Simulation summary

r2SCAN+rVV10 run on K(NH3)2I in C2/c finished: calculated least direct gap = 4.19 eV, calculated band gap with spin-orbit coupling = 3.98 eV
HSE06 run on BaMnO2Se in Cmcm finished: calculated least direct gap = 1.30 eV
HSE06 run on KCoIrS3 in P21/m finished: calculated least direct gap = 2.16 eV, calculated band gap with spin-orbit coupling = 2.13 eV
HSE06 run on TlAlSiO4 in Pnma finished: calculated least direct gap = 4.87 eV, calculated band gap with spin-orbit coupling = 4.62 eV, calculated least direct gap with spin-orbit coupling = 4.66 eV
HSE06 run on Cs2CuCl2F4 in I4/mmm finished: calculated least direct gap = 2.69 eV
r2SCAN+rVV10 run on triclinic C16H14CdN6S4 in P-1 finished: calculated least direct gap = 2.59 eV
HSE06 run on orthorhombic Sr3GeP4 in Pnma finished: calculated least direct gap = 1.35 eV, calculated band gap with spin-orbit coupling = 1.32 eV
HSE06 run on monoclinic USr2Rb3Se6 in C2/m finished: calculated least direct gap = 2.33 eV
HSE06 run on monoclinic PaLaSr2N4 in P2/m finished: calculated least direct gap = 1.70 eV, calculated band gap with spin-orbit coupling = 1.50 eV, calculated least direct gap with spin-orbit coupling = 1.50 eV
HSE06 run on tetragonal TaCrO4 in I4_1md finished: calculated least direct gap = 4.06 eV, calculated band gap with spin-orbit coupling = 4.02 eV; vs experimental value: TaCrO4 (alloy, P42/mnm): band gap = 2.82 eV (UV-vis diffuse reflectance)
HSE06 run on tetragonal Pu2BaLi2O7 in I4/mmm finished: calculated least direct gap = 2.73 eV
HSE06 run on monoclinic CrAcO4F in C2/m finished: calculated least direct gap = 4.24 eV, calculated band gap with spin-orbit coupling = 4.08 eV, calculated least direct gap with spin-orbit coupling = 4.24 eV
GW (G0W0@r2SCAN) run on LaOS in Cmce finished: calculated least direct gap = 3.62 eV, quasiparticle weight at valence top = 0.78, quasiparticle weight at conduction bottom = 0.80, calculated band gap with spin-orbit coupling = 3.06 eV, calculated least direct gap with spin-orbit coupling = 3.63 eV; vs experimental value: optical gap = 2.56 eV (the onset of absorption within the sulphur pairs, at an unstated temperature, by diffuse reflectance, on a powder)
HSE06 run on orthorhombic Y2OTe2 in Ibam finished: calculated least direct gap = 1.52 eV, calculated band gap with spin-orbit coupling = 0.36 eV, calculated least direct gap with spin-orbit coupling = 1.44 eV
HSE06 run on tetragonal Cu2CaF8 in I422 finished: calculated least direct gap = 4.00 eV, calculated band gap with spin-orbit coupling = 3.84 eV
HSE06 run on orthorhombic PBr7 in Pnma finished: calculated least direct gap = 2.41 eV, calculated band gap with spin-orbit coupling = 2.33 eV